formula	space group	system	functional	remark	magnetic moment [μB/atom]	experimental value
PuF3	P63/mmc	+1.6% axial strain in the [11-20] direction	r²SCAN	-	1.25	-
Ta4ZrFe5	P4/mmm	under an applied pressure of 6 GPa	r2SCAN+rVV10	-	0.41	-
Fe2Rh8Zn2SnPb3	I4/mmm	-	HSE06	doubtful: the run may have ended in a false, metastable or unconverged electronic or spin state	0.54	-
PtNi	Pmmn	-2% axial strain in the [001] direction	PBEsol	-	0.54	unstrained Ni0.5Pt0.5 (alloy, Fm-3m): saturation moment per atom = 0.22 μB (average moment per atom)
MnGeO2	Cmc21	-1% equibiaxial strain in (010)	SCAN+rVV10	-	0.00	-
1T-VTe2	P-3m1	+3% equibiaxial strain in (0001)	MS0	-	0.46	-
Mn3CoGa4	P4/mmm	-	PBEsol	-	0.90	-
Ni2CuZn	Fm-3m	on the lattice of Ni2CuSn	LDA	-	0.00	-
Hf3Pt2FeAl3	P-62m	-	r2SCAN+SOC	-	0.13	-
Co2Ag2Cu3	R3m	at 3 GPa	TM	-	0.49	-
In4MnPd5	P4/mmm	-	PBEsol	not the ground state	0.41	-
Ag2FeCuP2O8	P-4	-	LDA	-	0.32	-
MnCo7	Im-3m	-	r²SCAN	-	2.11	-
Sr2SnRuO6	C2/m	-	r2SCAN-L	-	0.20	-
Ba2RuCdO6	Fm-3m	on the lattice of Ba2RuZnO6	BEEF-vdW	-	0.20	-
Fe3Ir	P4/mmm	+1.2% biaxial strain in the (001) plane	r²SCAN	-	2.43	-